DFT results

r2SCAN with independent particles and HSE06's gap, where absorption reaches 1 per μm run on orthorhombic RbNbS3 (space group Cmc2_1, No. 36), gap: HSE06, wavelength: 589, thickness: 500 finished: photon energy at which the absorption coefficient reaches 1 μm⁻¹ = 1.94 eV
HSE06 run on orthorhombic CsZnAs (space group Cmce, No. 64) finished: calculated band gap E_g = 1.5 eV
HSE06 run on Zn2NCl (space group Ima2) finished: calculated band gap E_g = 3.3 eV [observed: Zn2NCl (Pna21): band gap 3.21 eV]
r2SCAN run on Ca3TlH4 (space group P4/mmm) finished: magnetic moment = 0.1 μB per atom
r2SCAN run on monoclinic MoTcCoP4 (space group Cm, No. 8) finished: cell volume per atom = 14 Å^3/atom
HSE06 with spin-orbit coupling run on monoclinic NaCu3Te2 (space group C2/m, No. 12) finished: calculated band gap E_g = 1.1 eV
r2SCAN run on NbSe2 (space group Fd-3m) finished: calculated band gap E_g = 0.0 eV [observed: NbSe2 (P63/mmc): band gap 0 eV (a metal, no gap)]
PBEsol, at 300 K with vibrations run on monoclinic Cu2Al2Si3P7 (space group C2, No. 5) finished: PBEsol volume at 300 K including vibrational effects = 18.50 Å^3/atom
r2SCAN run on hexagonal Ba4Pd3Si5 (space group P-6m2, No. 187) finished: magnetic moment = 0.0 μB per atom
r2SCAN run on hexagonal NaYPd2As2 (space group P6_3/mmc, No. 194) finished: ΔE_f = -0.9 eV per atom
r2SCAN run on tetragonal LaBiOS2 finished: calculated direct band gap = 1.07 eV [observed: band gap 1.0 eV (tetragonal layered, CeOBiS2 type, powder, diffuse reflectance)]
r2SCAN run on monoclinic Cs2Li2ZrPo4 (space group C2/m, No. 12) finished: static ε_r = 74
r2SCAN, of the electrons alone, at long wavelengths run on smirnite (Bi2O2(TeO3)) finished: birefringence = 0.067, n = 2.259 [observed: refractive index 2.35 (smirnite, at 589 nm, least principal value)]
r2SCAN run on trigonal La2O2Se (space group P-3m1, No. 164) finished: magnetic moment = 0.0 μB per atom
r2SCAN+rVV10 run on Na2SrPdBi4 (space group P4/nmm) finished: signed spin polarisation of the current (majority +, minority −) = 0.0 %, Fermi velocity (RMS average) = 9.37 10⁵ m/s, minimum plasma frequency over all directions = 1.84 eV, ρλ product = 14.6 10⁻¹⁶ Ω m², ρ_0λ along the optimal transport axis = 10.3 10⁻¹⁶ Ω m², resistivity × electron MFP, worst axis = 88.5 10⁻¹⁶ Ω m²
r2SCAN run on tetragonal Na3TmTl4 (space group I-4m2, No. 119) finished: cell volume per atom = 26 Å^3/atom
r2SCAN run on hexagonal LuAuSi (space group P-6m2, No. 187) finished: crystal density = 11.66 g/cc, ΔE vs. competing phases = -23 meV per atom, E_coh = 4.96 eV per atom, total DOS at the Fermi energy = 0.138 per eV per atom
r2SCAN run on rhombohedral TlNbWO6 (space group R3m, No. 160) finished: static ε_r = 25
Boltzmann equation in PET-MAD, on a structure that the potential relaxed and DFT didn't run on NaZnP (space group P4/nmm), temperature: 300, grain: 50 finished: coherence fraction κ_C/κ_L at 300 K (MLIP, BTE) = 4 %, relative weight of the four-phonon channel in the scattering of phonons that carry heat, from MLIP-based Boltzmann transport at 300 K = 8 %, phonon mean free path at 50% cumulative lattice thermal conductivity at 300 K (BTE, machine-learning potential) = 15.6 nm, average lattice thermal conductivity at 300 K for a grain size of 50 nm (BTE, machine-learning potential) = 2.28 W/m-K
HSE06 run on orthorhombic AgCuZrS3 (space group Pmma, No. 51) finished: calculated band gap E_g = 1.1 eV
r2SCAN run on monoclinic Li6O2(O2) (space group C2/m, No. 12) finished: modulus of elasticity in shear = 58 GPa, Young's modulus (Y) = 139 GPa
r2SCAN+rVV10 run on monoclinic Cs4PtAu3 (space group C2/m, No. 12) finished: lowest plasma energy E_p over electric-field directions = 1.36 eV, planar-surface α_s = 67 %, localised surface plasmon Q factor (−ε_1/ε_2) for 1064 nm light = 1.59, R(1064 nm) = 40 %, luminous transmittance in daylight (10 nm film) = 71 %, reflectance difference between polarizations at 1064 nm = 76 points
r2SCAN run on monoclinic PbCuScS3 (space group C2/m, No. 12) finished: cell volume per atom = 21 Å^3/atom
r2SCAN, averaged at 300 K run on orthorhombic Ca2CdP2 (space group Cmc2_1, No. 36) finished: avg. m_h* = 0.51 m₀
r2SCAN run on cubic CaTl3 (space group Pm-3m, No. 221) finished: cell volume per atom = 28 Å^3/atom [observed: volume 27.54 Å³/atom (diffraction)]
anisotropic Eliashberg theory in r2SCAN run on trigonal LiBe2P2 (space group P-3m1, No. 164) finished: anisotropic Migdal–Eliashberg critical temperature T_c calculated with r²SCAN = 5.2 K
r2SCAN+rVV10 run on tetragonal CaMg5TlF (space group P4/nmm, No. 129) finished: ΔE_f = -0.9 eV per atom
PBEsol, harmonic run on In2S3 (space group Imm2), element: In finished: wavenumber of the softest Γ-point optical mode from DFT-PBEsol (negative when imaginary) = 39 cm⁻¹, ω_max(Γ) (PBEsol, no NAC) = 347 cm⁻¹, PBEsol-calculated frequency of the lowest-lying cell-doubling phonon (negative for an unstable mode) = 21 cm⁻¹, GGA-PBEsol frequency of the leading phonon instability (negative, 0 if absent) = 0 cm⁻¹, upper edge of the PBEsol phonon spectrum = 371 cm⁻¹, average phonon wavenumber in GGA-PBEsol = 187 cm⁻¹ [observed: In2S3 (beta, I41/amd): highest zone-centre phonon 368 cm⁻¹ (300 K, Raman)]
HSE06 run on monoclinic LaBi3O4S2 (space group Pm, No. 6) finished: calculated direct band gap = 2.54 eV
r2SCAN run on LiN (space group P6/m) finished: magnetic moment = 0.0 μB per atom
a calculation of effective masses (r2SCAN on HSE06's structure, without spin-orbit coupling) run on beta-SnS finished: m_h* along the lightest direction = 0.07 m₀, highest hole effective mass in any crystal direction = 0.75 m₀, separation ΔE between the top valence band and the next lower band at the hole band edge = 1.66 eV, smallest splitting between the lowest and next conduction bands near the conduction band minimum = 2.64 eV, minimum energy spacing between the highest and second-highest valence bands near the band edge = 1.29 eV, average effective mass of the heavier carrier (r2SCAN) = 0.25 m₀ [observed: SnS (orthorhombic, Pnma): hole mass 0.95 m_e (density-of-states)]
r2SCAN run on tetragonal Nd2InGe2 (space group P4/mbm, No. 127) finished: ΔE_f = -0.8 eV per atom